## MgZn2P2, (11-20) film, about 8 Å thick (on the ordered crystal's own axes)
HSE06 results
valence band maximum below the vacuum level: 5.0 eV

## Cu2CdGeS2Te2 (C2), point defect Cl_Te, substituted fraction x = 1/8
HSE06 results
calculated largest eigenvalue gap in the neighborhood of the Fermi level: 0.989 eV
calculated energy separation between the highest filled and lowest empty states: 0.000 eV

## In5N3As2 (R-3m), P substituting for N (site 1 of 2), 16.7% P
LDA results
DOS within ~0.4 eV of EF: 0.290 states/eV per atom

## AgCu9 (P4/mmm), (101)-oriented surface, slab thickness = 7.7 Å
PBEsol results
remark: doubtful: the k-mesh, or the interpolation on it, may be too coarse
DOS within ~0.2 eV of EF: 0.319 states/eV per atom

## BaCdOS, (11-20)-cut slab, with a thickness of about 8 Å, orientation given in the ordered crystal's own axes
PBEsol results
calculated E_gap: 2.1 eV

## Zn2SeTe (R3m), neutral point defect V_Zn (site 2 of 8), 48 atoms per supercell
r2SCAN results
average displacement of first-nearest-neighbor atoms away from the defect site: -0.046 Å
maximum atomic displacement in the host lattice: 0.239 Å

## Hf2PtAl2 (P4/mbm)
r2SCAN results
cell parameter a: 6.433 Å
c-axis length: 4.283 Å

## PdNi7Ge4 (Pm), point defect Cu_Ni (site 2 of 7), substituted fraction x = 1/14
r2SCAN results
cell parameter a: 5.172 Å
cell parameter along the b axis: 3.825 Å
c-axis length: 7.353 Å
average bond length at the dopant site (13 nearest neighbors): 2.612 Å
atomic volume change ΔΩ/Ω0: 0.755 %

## LaRh2P2 (P4/nmm)
SevenNet-l3i5 (machine-learned potential) results
ΔHf: -1.2 eV atom⁻¹

## Ti4N (Cmmm)
AM05 results
DOS within ~0.4 eV of EF: 0.930 states/eV per atom

## CaScCu2Ga2 (P-3m1), neutral point defect Ga_Sc, 36 atoms per supercell
r2SCAN results
DOS within ~0.4 eV of EF: 0.406 states/eV per atom

## Al2BAs3 (Imm2), (010)-oriented surface, slab thickness = 11.4 Å
HSE06 results
valence band maximum below the vacuum level: 5.0 eV

## In4Al4AsP5Sb2 (P1)
SevenNet-l3i5+D3(BJ) (machine-learned potential) results
longitudinal wave velocity of the polycrystalline aggregate: 4.834 km s⁻¹
isotropic aggregate VS: 2.570 km s⁻¹
Debye temperature ΘD from the average sound velocity: 292.1 K

## NiCl2 (P6_3mc), point defect Se_Cl (site 2 of 2), substituted fraction x = 1/16
HSE06 results
calculated largest eigenvalue gap in the neighborhood of the Fermi level: 1.903 eV
calculated energy separation between the highest filled and lowest empty states: 0.000 eV
cell spin magnetic moment: 15 Bohr magnetons
largest atomic spin magnetic moment: 1.637 Bohr magnetons
lab value: undoped NiCl2 (R-3m): band gap = 4.7 eV (single crystal, 100 K, photoconductivity)

## TlBr (Cmcm), neutral Br vacancy, 24-atom cell, Br-rich
vdW-DF-cx results
defect formation energy: 3.4 eV

## TiMo4S8Se2 (Cm)
HSE06+D3(BJ) results
DOS within ~0.4 eV of EF: 0.214 states/eV per atom